When Cs2Au2Br5I [#42] is calculated with PET-OMat-S (machine-learned potential), the formation energy from the elements is -1.0 eV/atom.
When Ti4Pt3PdSi8 [#6] is calculated with PBE, the volumetric mass density is 7.268 g/cc, the mean nearest-neighbour distance is 2.479 angstrom, the length of lattice vector a is 5.906 angstrom, the b-axis length is 3.647 angstrom, the c-axis length is 11.78 angstrom and the lattice angle β of the conventional cell is 93.74 °.
We ran PBEsol on Ti2NbCo8Cu [#25] (biaxial ε_∥ = -1%, (001) plane) and found that its density of states N(E) averaged over approximately E_F ± 0.4 eV is 1.327 states/eV per atom, its strain-induced change in total energy is 2.802 meV atom⁻¹ and its ⟨σ_∥⟩ (tension positive) is -3.854 GPa.
We ran PBE+D3(BJ) on TaWSe4 [#164] (uniaxial [1-100] strain of +0.8%) and found that its volume per atom is 21 Å³ per atom.
When GeSi4C5 [#119] is calculated with GFN1-xTB (tight binding), the average electron effective mass is 0.42 m₀.
When Bi6Te5Se [P3m1] (-2% uniaxial strain along [1-100]) is calculated with HSE06@PBE (remark: doubtful: the k-points may have missed a band edge, or a crossing of bands), the calculated bandgap energy is 0.2 eV.
When hcp Ni [#194] is calculated with r2SCAN, the volume per atom is 11 Å³ per atom. When Ni (Fm-3m) is measured, the volume is 10.94 Å³/atom (293 K, diffraction).
We ran r²SCAN+D3(BJ) on CdZnCl2Br2 [#8] (+3% (100) biaxial strain, out-of-plane dimension fixed) and found that its mean nearest-neighbour distance is 2.576 angstrom, its distance from zinc to the closest atom in its first coordination shell is 2.473 angstrom and its longest Zn–neighbour distance in the first coordination sphere is 2.666 angstrom.
When In2GaAlN4 [C2] is calculated with PBEsol (remark: doubtful: it relaxed to a cell whose proportions differ from the given one's by over 8%), the volume per atom is 13 Å³ per atom.
When a 2D form of TiCl3 is calculated with HSE06 (remark: doubtful: this k-mesh is coarse for a metal), the valence band maximum below the vacuum level is 7.0 eV.
We ran PBE+D3 on Cs3KRb2Cl3Br3 [#35] (biaxial ε_∥ = +3.6%, (010) plane) and found that its calculated bandgap energy is 4.0 eV.
We ran PBE0+D3(BJ)-ATM on BaSrTi2O6 [#99] (+1.6% (001) biaxial strain, out-of-plane dimension fixed) and found that its calculated E_g^dir is 4.041 eV. Experimentally, BaSrTi2O6 (alloy, Pm-3m) has a smallest direct gap of 3.96 eV (film, optical transmittance).
When W2MoSi6 [C222] (+0.5% uniaxial strain along [001]) is calculated with PBE, the volume per atom is 14 Å³ per atom.
We ran PBE on Nd2Mn6Fe6P7 [#174] and found that its length of lattice vector a is 9.186 angstrom and its c-axis length is 3.679 angstrom.
When a 2D form of CuI (uniaxial strain of -3% in the sheet plane, transverse to the shortest primitive vector) is calculated with PBE, the mean nearest-neighbour distance is 2.677 angstrom, the separation of the outermost nuclei along the surface normal is 3.491 angstrom, the distance from iodine to the closest atom in its first coordination shell is 2.677 angstrom and the longest I–neighbour distance in the first coordination sphere is 2.677 angstrom.
We ran PBEsol on MnP-type NiSi [#62] and found that its density of states N(E) averaged over approximately E_F ± 0.2 eV is 0.240 states/eV per atom.
We ran HSE06@PBE on Mg2ZnO3 [#164] (uniaxial [1-100] strain of -0.8%) and found that its calculated bandgap energy is 5.0 eV.
When cubic perovskite PbHfO3 is calculated with HSE03, the calculated E_g^dir is 3.340 eV. Experiment gives PbHfO3 (perovskite, Pbam) a band gap of 3.4 eV (optical measurement).
When fergusonite YNbO4 [C2/c] is calculated with HSE06@PBE, the calculated bandgap energy is 5.6 eV. In the lab, it shows a band gap of 4.55 eV (monoclinic fergusonite, powder, UV-vis diffuse reflectance).
We ran Tersoff (force field) on Ge3Si5 [#156] (-1.5% (0001) biaxial strain, out-of-plane dimension fixed) and found that its lowest optical phonon frequency at Γ (imaginary shown as negative) is 81.68 cm-1.
We ran GLLB-SC on AgGaSeTe [Cc] (+2.4% biaxial strain in the (001) plane) and found that its calculated E_g^dir is 0.827 eV.
We ran AM05 on La2ScAlO6 [#187] (remark: doubtful: it includes the strain energy of another functional's geometry) and found that its formation energy from the elements is -3.4 eV/atom.
When GeHfO4 [#113] is calculated with PBE, the lowest optical phonon frequency at Γ (imaginary shown as negative) is 92.32 cm-1.
We ran LDA on CdHfBi2 [#166] (at the lattice parameters of CdTiBi2) and found that its density of states N(E) averaged over approximately E_F ± 0.2 eV is 0.701 states/eV per atom and its ⟨v_F⟩ is 5.239 10⁵ m/s.
We ran PBE+D3(BJ) on Mn2Sb2Te5 [P-3m1] (+1.5% uniaxial strain along [11-20], other dimensions held) and found that its density of states N(E) averaged over approximately E_F ± 0.2 eV is 0.257 states/eV per atom, its spin polarisation of the electronic states near the Fermi level is 12.07 %, its largest local spin magnetic moment μ_spin is 4.152 Bohr magnetons, its strain-induced change in total energy is 1.138 meV atom⁻¹ and its uniaxial tensile stress (negative in compression) is 1.020 GPa.
We ran SevenNet-l3i5 (machine-learned potential) on Li2Sn2C3 [#160] and found that its lowest optical phonon frequency at Γ (imaginary shown as negative) is 77.63 cm-1.
We ran PBE on Hf4ZrC4O [R3m] (+1.6% uniaxial strain along [1-100]) and found that its ⟨ε_⊥⟩ is -0.330 %.
When ZnSiO3 [R32] (-1% biaxial strain in the (0001) plane) is calculated with PBEsol, the strain-induced change in total energy is 3.187 meV atom⁻¹ and the ⟨σ_∥⟩ (tension positive) is -5.377 GPa.
We ran PBEsol on Li6AsPO8 [#195] and found that its length of lattice vector a is 5.409 angstrom, its volumetric mass density is 2.891 g/cc and its mean nearest-neighbour distance is 1.780 angstrom.
When ThFe2 [#227] (at the lattice parameters of ThOs2) is calculated with LDA, the net magnetic moment μ is 1.1 μB per atom.
When a 2D form of Bi2Te3 is calculated with r2SCAN, the mean 2D Young's modulus is 55.71 N/m.
When CdAs [P63/mmc] is calculated with HSE06, the calculated bandgap energy is 0.0 eV.